Simulation summary

PBEsol run on BaCa [Pm3̄m], (110) facet, 19.6 Å thick finished: electronic DOS in a window of about ±0.2 eV centered on the Fermi energy = 1.672 states/eV per atom
PBEsol run on RuNiSi4 [P4/mmm], (101) surface, 12.7 Å film (remark: doubtful: the cells may differ in a second way, such as a distortion that only some of them made, so their differences needn't come from the stated change) finished: electronic DOS in a window of about ±0.2 eV centered on the Fermi energy = 0.327 states/eV per atom
r²SCAN run on Au₂InGa₂ [P6₃/mmc], (0001) facet, 19.3 Å thick finished: electronic DOS in a window of about ±0.2 eV centered on the Fermi energy = 0.358 states/eV per atom
PBE run on Pt2GeSi [Pmc21] finished: electronic DOS in a window of about ±0.2 eV centered on the Fermi energy = 0.247 states/eV per atom
PBEsol run on Sn₂Si₃C₂Ge₃ [R3m], (112̄0) facet, 3.7 Å thick (remark: doubtful) finished: electronic DOS in a window of about ±0.2 eV centered on the Fermi energy = 0.281 states/eV per atom
PBEsol run on B20 RhGe (remark: doubtful) finished: electronic DOS in a window of about ±0.2 eV centered on the Fermi energy = 0.213 states/eV per atom
PBEsol run on GaAlNAs [P3m1] finished: electronic DOS in a window of about ±0.2 eV centered on the Fermi energy = 0.104 states/eV per atom
vdW-DF2 run on Mo₂ReS₃Se₃ [Cm], sheet, 2L (remark: doubtful: the average over energy may be far from the value at the Fermi level itself, and can even change the other way) finished: electronic DOS in a window of about ±0.2 eV centered on the Fermi energy = 0.571 states/eV per atom
PBEsol run on SrSi₂ [R3̄m], (112̄0) facet, 9.7 Å thick finished: electronic DOS in a window of about ±0.2 eV centered on the Fermi energy = 0.496 states/eV per atom
PBE run on CrNbC₂, (11-20) film, around 7 Å in thickness, indices relative to the ordered structure's axes, outermost Cr exchanged for Hf (remark: doubtful) finished: electronic DOS in a window of about ±0.2 eV centered on the Fermi energy = 0.559 states/eV per atom
LDA run on MoFe2B4 [Immm] finished: electronic DOS in a window of about ±0.2 eV centered on the Fermi energy = 0.543 states/eV per atom, spin polarization around the Fermi energy = -64.80 %, highest spin moment of any atom = 0.776 Bohr magnetons
PBEsol run on TaNbC₂ [P6̄m2] finished: electronic DOS in a window of about ±0.2 eV centered on the Fermi energy = 0.832 states/eV per atom, mean magnitude of the group velocity on the Fermi surface = 3.354 10⁵ m/s
PBE run on WMoGe₂Si₂ [P4mm] finished: electronic DOS in a window of about ±0.2 eV centered on the Fermi energy = 0.159 states/eV per atom
PBE+D3(BJ) run on CuSe [P4/nmm], sheet, 1-layer-thick film finished: electronic DOS in a window of about ±0.2 eV centered on the Fermi energy = 0.636 states/eV per atom
r²SCAN run on K [Im-3m], (111) surface, 21.4 Å film finished: electronic DOS in a window of about ±0.2 eV centered on the Fermi energy = 0.830 states/eV per atom
LDA run on MnS₂ [Pa3̄], (001) facet, 11.0 Å thick finished: electronic DOS in a window of about ±0.2 eV centered on the Fermi energy = 0.796 states/eV per atom, spin polarization around the Fermi energy = -74.37 %, highest spin moment of any atom = 3.069 Bohr magnetons
LDA run on La₂Ni₂I [P6̄m2] finished: electronic DOS in a window of about ±0.2 eV centered on the Fermi energy = 0.891 states/eV per atom
PBE run on PtAg₃ [Pm3̄m], (111) facet, 9.3 Å thick finished: electronic DOS in a window of about ±0.2 eV centered on the Fermi energy = 0.274 states/eV per atom
LDA run on HfW₂CrN₂ [P4mm], (110) facet, 8.6 Å thick (remark: doubtful) finished: electronic DOS in a window of about ±0.2 eV centered on the Fermi energy = 0.425 states/eV per atom
r²SCAN run on In₂GaTe₃ [Immm], (100) facet, 6.5 Å thick finished: electronic DOS in a window of about ±0.2 eV centered on the Fermi energy = 0.495 states/eV per atom
PBEsol run on TaNbN₂ [P3̄m1] finished: electronic DOS in a window of about ±0.2 eV centered on the Fermi energy = 0.283 states/eV per atom, mean magnitude of the group velocity on the Fermi surface = 4.448 10⁵ m/s
PBE run on Ni₃Fe [Pmmn], (100) facet, 4.0 Å thick finished: electronic DOS in a window of about ±0.2 eV centered on the Fermi energy = 1.227 states/eV per atom, spin polarization around the Fermi energy = -70.52 %, highest spin moment of any atom = 2.989 Bohr magnetons
PBE run on GdScSi₂ [Amm2], (010) facet, 6.3 Å thick (remark: doubtful) finished: electronic DOS in a window of about ±0.2 eV centered on the Fermi energy = 0.961 states/eV per atom, spin polarization around the Fermi energy = -19.06 %
revPBE run on YCoC₂ [Amm2], (010) facet, 11.3 Å thick finished: electronic DOS in a window of about ±0.2 eV centered on the Fermi energy = 0.392 states/eV per atom
PBE run on fcc Ag, (001) facet, 10.4 Å thick finished: electronic DOS in a window of about ±0.2 eV centered on the Fermi energy = 0.262 states/eV per atom
PBEsol run on Fe₂CoNi [I4̄m2], (100) facet, 5.2 Å thick finished: electronic DOS in a window of about ±0.2 eV centered on the Fermi energy = 1.088 states/eV per atom, spin polarization around the Fermi energy = -65.58 %, highest spin moment of any atom = 2.868 Bohr magnetons
r²SCAN run on IrPtSi₂ [P2₁/m], (010) facet, 5.4 Å thick finished: electronic DOS in a window of about ±0.2 eV centered on the Fermi energy = 0.406 states/eV per atom
PBEsol run on CoPd [Pmmn] finished: electronic DOS in a window of about ±0.2 eV centered on the Fermi energy = 1.115 states/eV per atom, mean magnitude of the group velocity on the Fermi surface = 2.907 10⁵ m/s, spin polarization around the Fermi energy = -75.51 %, highest spin moment of any atom = 1.850 Bohr magnetons [expt.: CoPd (alloy, Fm-3m): ordered moment 2 μB (for Co, neutron diffuse scattering)]
WC run on PtTe₂ [P3̄m1], (101̄0) facet, 14.0 Å thick finished: electronic DOS in a window of about ±0.2 eV centered on the Fermi energy = 0.393 states/eV per atom
r²SCAN run on ThGe₂ [Cmmm], (100) facet, 8.0 Å thick finished: electronic DOS in a window of about ±0.2 eV centered on the Fermi energy = 0.864 states/eV per atom
PBEsol run on HfTi₂V₂N₅ [Immm], (001) facet, 7.5 Å thick finished: electronic DOS in a window of about ±0.2 eV centered on the Fermi energy = 0.664 states/eV per atom
PBE run on TiSi [Fm3̄m], (110) facet, 3.6 Å thick (remark: doubtful) finished: electronic DOS in a window of about ±0.2 eV centered on the Fermi energy = 0.994 states/eV per atom